Computed values

PdTiGe [F-43m, no. 216] by rSCAN => calculated direct gap Eg,dir 1.589 eV
Ir by PBEsol => atomic volume 14 A^3/atom [observed: volume = 14.15 Å³/atom (diffraction)]
rock-salt TaC [Fm-3m], at 4 GPa by LDA => N(E) within ~0.2 eV of EF 0.298 states/eV per atom, average Fermi velocity 10.04 10⁵ m/s
PtMgSb [F-43m, no. 216], cell parameters taken from MgAgSb by PBEsol => calculated bandgap 0.0 eV
Al2GaPAs2 [Cm, no. 8] by PBEsol => calculated direct gap Eg,dir 1.492 eV
zinc blende SiC by PBE0@PBE => calculated bandgap 2.9 eV [observed: band gap = 2.36 eV (3C, approximate)]
ordered ZnS0.5Se0.5 [P3m1, no. 156] by Stillinger-Weber (force field) => atomic volume 21 A^3/atom
C54 TiSi2, uniaxial [010] strain of +0.75% by PBEsol => N(E) within ~0.2 eV of EF 0.366 states/eV per atom, direction-averaged ωp 5.153 eV, product of resistivity and electron mean free path, averaged over directions 12.11 10⁻¹⁶ Ω m², strain energy 0.802 meV per atom, longitudinal stress in uniaxial tension (+) or compression (−) 2.411 GPa [observed: unstrained TiSi2 (Fddd): plasma energy = 4.2 eV (optical)]
TiVC [R3m, no. 160], cell parameters taken from ZrTiC by rev-vdW-DF2 => N(E) within ~0.2 eV of EF 1.127 states/eV per atom, average Fermi velocity 2.222 10⁵ m/s
Ni4LuY3Sb4 [P-43m, no. 215] by PET-OMAD-S (machine-learned potential) => atomic volume 20 A^3/atom
ordered Zn0.75Cd0.25Te [P-43m, no. 215] by PET-OMAD-S (machine-learned potential) => Voigt–Reuss–Hill shear modulus 21.72 GPa, Young's modulus (Voigt–Reuss–Hill average) 56.52 GPa, maximum phonon frequency at Γ (simulation cell) 179.4 cm^-1, alloy formation enthalpy from the F-43m parent compounds CdTe and ZnTe 9.249 meV per atom, Hill-averaged Poisson ratio 0.301, vL (polycrystal) 3.640 km/s
HfZrSiN3 [I4mm] by PBEsol => ρ 8.886 g/cm3, mean nearest-neighbour (NN) spacing 2.009 Å, lattice parameter along the a axis 3.100 Å, c 13.21 Å, mean distance d_avg of the 6 nearest atoms from the Si site 2.062 Å